First-principles data

Crystal	Symmetry	System	measured	Functional	Result
Al3AuO6	P-1	-	-	DFT-PBEsol	m_h* (harmonic average over directions) 2.100 m₀
TiPdGe	Pnma	(100)-plane biaxial strain: -1.5%	unstrained TiPdGe (P-62m): volume = 15.52 Å³/atom (293 K, diffraction)	DFT-PBEsol	volume 15.0 Å³/atom